Formula; Space group; measured; Method; Remark; Result
PtIrSi2; #11; -; SevenNet-l3i5 (machine-learned potential); without LO-TO splitting; highest Γ-point phonon frequency 399 1/cm
cubic LuH2; -; -; revPBE+D3(BJ); -; "DOS near EF (about ±0.2 eV) 0.194 states/eV per atom; average Fermi velocity 7.208 10⁵ m/s"
B6O; R-3m; volume = 7.37 Å³/atom (diffraction); PBEsol; -; atomic volume 7 Å³ per atom
TaHfSSe3; #8; -; PBE+D3(BJ); -; average interlayer spacing 6.027 angstrom